DFT results

compound & symmetry & case & theory & remark & result & lab value \\
\hline
BaPdPb3 & I4mm & - & DFT (LDA) & - & volume 28.2 Å³ per atom & - \\
orthorhombic Rh$_{4}$CuAl$_{3}$ & Pmmm, no. 47 & - & DFT-PBEsol & - & volume 13.0 Å³ per atom & - \\
trigonal Ca$_{2}$MnI$_{6}$ & P$\bar{3}$1m, no. 162 & pressure: 2 GPa & PBEsol+DMFT & - & largest paramagnetic-state d-shell local moment at long times 4.860 μB; highest instantaneous on-site magnetic moment of the d electrons 4.874 μB & - \\
Fe2Ni2OsIr7 & Cmm2 & - & hybrid DFT (HSE06) & doubtful & volume 13.5 Å³ per atom & - \\
rutile molybdenum(IV) oxide & - & - & DFT-PBEsol & - & net spin moment 0.61 μ_B/atom & - \\
cubic PuCo$_{2}$ & Fd$\bar{3}$m, no. 227 & - & DFT-PBEsol & doubtful & density of states within about 0.2 eV of the Fermi energy 2.341 states/eV per atom; spin polarization P close to the Fermi level 71.80 %; largest single-site spin moment (m$_{max}$) 4.776 μB & - \\
monoclinic TlSeS & P2$_{1}$/c, no. 14 & - & HSE06+D3(BJ) & doubtful: the cell's symmetry or starting geometry may have kept it from a lower structure & theoretical band-gap energy 1.19 eV & - \\
UIrAl & P-62m & - & N12 & - & net spin moment 0.60 μ_B/atom & net moment = 0.32 μB/atom (at a low temperature, by magnetisation measurements, on a single crystal) \\
trigonal Cd$_{3}$Zn$_{3}$Se$_{5}$Te & P3m1, no. 156 & (0001) in-plane biaxial strain of +0.8% & Stillinger-Weber (force field) & - & volume 26.3 Å³ per atom & - \\
Cd3Hg2S5 & Imm2 & - & DFT-PBEsol & - & bulk modulus K 61 GPa & - \\
cubic germanium(II) telluride & Fm$\bar{3}$m, no. 225 & pressure: 4 GPa & SCAN+rVV10 & - & volume 24.2 Å³ per atom & GeTe (Fm-3m) at ambient pressure: volume = 27.16 Å³/atom (diffraction) \\
cubic Ba$_{2}$FeCoO$_{6}$ & Fm$\bar{3}$m, no. 225 & - & MACE-MPA-0 (machine-learned potential) & - & volume 12.9 Å³ per atom & - \\